Simulation summary

We ran EV93 on NaLiCdO2 (C2/m) (+2.25% biaxial strain in the (001) plane) and found that its theoretical band gap is 1.46 eV. When Cu2O3 (Fdd2) (on the lattice of Ag2O3) is calculated with HSE06, the theoretical band gap is 1.13 eV. We ran LAK on ordered In0.2Al0.8N (R-3m) ((0001)-plane biaxial strain: +1.6%) and found that its theoretical band gap is 3.76 eV. When In0.2Al0.8N (alloy, P63mc) is measured, the band gap is 4.44 eV (film, in the basal plane, 300 K, spectroscopic ellipsometry). When GaSn3C3N (Pm) is calculated with B1WC, the theoretical band gap is 1.47 eV. We ran HSE06 on CrFe2Pd2 (I4/mmm) and found that its theoretical band gap is 0.00 eV. When ordered Mg0.5Hg0.5Te0.75Se0.25 (Fmm2) is calculated with HSE06, the theoretical band gap is 1.33 eV. We ran MS2 on Au7Rh (Fm-3m) (on the lattice of Ir7Rh) and found that its theoretical band gap is 0.00 eV. We ran PBEsol on Mg2HfO4 (Fd-3m) (under 12 GPa pressure) and found that its theoretical band gap is 4.69 eV. When Ag2HgSnSe2S2 (C2) is calculated with B1WC, the theoretical band gap is 0.62 eV. When Y2AlN (C2/m) is calculated with HSE06, the theoretical band gap is 0.00 eV. When Hf2FeRh (P4/mmm) is calculated with WC, the theoretical band gap is 0.00 eV. When Sn2GeSi (Fmm2) is calculated with r2SCAN+D3(BJ), the theoretical band gap is 0.00 eV. When normal spinel Mg2SnO4 is calculated with PBEsol+D3, the theoretical band gap is 2.04 eV. We ran r2SCAN0 on Rb2PdF3Br (Amm2) and found that its theoretical band gap is 4.06 eV. We ran HSE06 on SnBr2 (C2/m) (-1.5% [100] uniaxial strain) and found that its theoretical band gap is 2.44 eV. Experimentally, unstrained SnBr2 (Pnma) has a band gap of 3.4 eV. When GaAs (I4mm) is calculated with HSE06, the theoretical band gap is 0.00 eV. In the lab, GaAs (phase not stated) shows a band gap of 1.42 eV (298 K, direct, intrinsic).